Zn4BeS4Te (space group R3m), -3.6% uniaxial strain along [11-20] by r2SCAN -> volume 19.9 Å³/atom
rock-salt CdS (space group Fm-3m), +1.5% uniaxial strain along [001] by PBEsol+D3(BJ) -> volume 19.1 Å³/atom; vs experiment: unstrained CdS (F-43m): volume 24.81 Å³/atom (diffraction)
AgPb2Br5 (space group C2/c) by r2SCAN -> volume 29.8 Å³/atom; vs experiment: volume 29.22 Å³/atom (diffraction)
CoCaOS (space group Cmc21) by r²SCAN+rVV10 -> volume 16.4 Å³/atom
MgAs4O8 (space group P-1) by MACE-MPA-0 (machine-learned potential) -> volume 15.2 Å³/atom
In2ScYN4 (space group P4mm), -1% biaxial strain in the (001) plane by SevenNet-l3i5+D3(BJ) (machine-learned potential) -> volume 12.8 Å³/atom
Na3H2F (space group Immm) by r²SCAN+SOC -> volume 13.1 Å³/atom
Al2SrTe4 (space group P4/nbm), -3% biaxial strain in the (110) plane by LDA -> volume 29.5 Å³/atom
V4Hf (space group C2/m) by r2SCAN (remark: doubtful: it relaxed to a cell whose proportions differ from the given one's by over 8%) -> volume 15.1 Å³/atom
CdNa2SiSe2Te2 (space group C2) by PBEsol -> volume 27.3 Å³/atom
AgCdI3 (space group C2/m) by LDA -> volume 33.1 Å³/atom
Zn6MgS7 (space group R3m) by r2SCAN -> volume 20.0 Å³/atom
Al8PAs6Sb (space group R3m) by r2SCAN -> volume 23.3 Å³/atom
AlSc2N3 (space group Immm), +1.2% uniaxial strain along [010] by PBEsol -> volume 10.4 Å³/atom
Cu2Ca2AsSb (space group P-6m2), -1.2% biaxial strain in the (10-10) plane by MS-PBEl -> volume 21.7 Å³/atom
Ga2AgHf3 (space group P4/mmm) by HSE06 -> volume 18.7 Å³/atom
Sc4As3Se (space group Cmmm) by r2SCAN -> volume 20.5 Å³/atom
PbBaTe2 (space group R3m) by r2SCAN -> volume 39.4 Å³/atom
AlLa2Mg (space group Fm-3m) by r2SCAN -> volume 29.3 Å³/atom
GaMn2Ge (space group Fm-3m) by HSE06 -> volume 17.2 Å³/atom
W2NbHfN4 (space group P3m1) by LDA -> volume 10.3 Å³/atom
L10 FeNi (space group P4/mmm), -1.5% uniaxial strain along [100] by LDA -> volume 10.2 Å³/atom; vs experiment: unstrained FeNi (P4/mmm): volume 11.49 Å³/atom (diffraction)
As4Se3 (space group R-3m), at 3 GPa by rev-vdW-DF2 -> volume 21.5 Å³/atom
ScLa3S6 (space group P3m1) by r2SCAN -> volume 25.2 Å³/atom
MnIr2 (space group Cmmm), +3.6% uniaxial strain along [010] by r²SCAN+rVV10 -> volume 14.0 Å³/atom
Zn4S3O (space group P63mc) by PET-MAD-S 1.6 (machine-learned potential) -> volume 17.3 Å³/atom
CaPtMnSi2 (space group I-4m2) by LDA (remark: doubtful) -> volume 15.8 Å³/atom
Al3GaAs4 (space group Pmm2) by r²SCAN+D4 -> volume 22.6 Å³/atom
Hg3SSe2 (space group P3m1) by mBEEF -> volume 28.5 Å³/atom
SrBaGe (space group F-43m) by PBEsol -> volume 38.9 Å³/atom
ZrSiC2 (space group P3m1) by r2SCAN -> volume 13.4 Å³/atom
In3CuSc3Si2 (space group P-62m) by PET-OMAD-S (machine-learned potential) -> volume 18.7 Å³/atom